DFT results

CsCl-type VFe was studied in r2SCAN meta-GGA (remark: doubtful), where its elastic Debye temperature equals 531.9 K.

Within DFT-LDA, hexagonal GeSe (P6₃/mmc, no. 194) is found to have an elastic Debye temperature of 283.4 K.

Within DFT (PBE), tetragonal TiTaMo₂ (P4/mmm, no. 123) is found to have an elastic Debye temperature of 239.9 K.

BC8 Si was studied in DFT (PBE), where its elastic Debye temperature equals 608.3 K. As measured, it has a Debye temperature of 517 K (polycrystal, calorimetric, low-temperature heat capacity).

SnSe2 (I-42d) was studied in DFT (PBE), where its elastic Debye temperature equals 118.9 K. Experimentally, SnSe2 (1T, CdI2-type, P-3m1) has a Debye temperature of 180 K (powder, calorimetric, low-temperature heat capacity).

Within GFN1-xTB (tight binding), orthorhombic Sn₂GeSi₅ (Cmm2, no. 35) is found to have an elastic Debye temperature of 328.1 K.

marcasite RuP₂ was studied in r2SCAN meta-GGA, where its elastic Debye temperature equals 668.7 K.

Within PBE+D3, CuAu-I ordered InGaAs₂ (P4̄m2, no. 115) (remark: doubtful) is found to have an elastic Debye temperature of 264.0 K.

Within DFT (PBEsol), trigonal YInGa₂O₆ (P3̄m1, no. 164) is found to have an elastic Debye temperature of 509.2 K.

Within DFT (PBEsol), Mg2CdZn2O5 (Imm2) is found to have an elastic Debye temperature of 382.5 K.

Within DFT-LDA, InGa2AlSb4 (Cm) (remark: doubtful) is found to have an elastic Debye temperature of 236.9 K.

CdHg2S3 (Imm2) was studied in RPBE, where its elastic Debye temperature equals 189.4 K.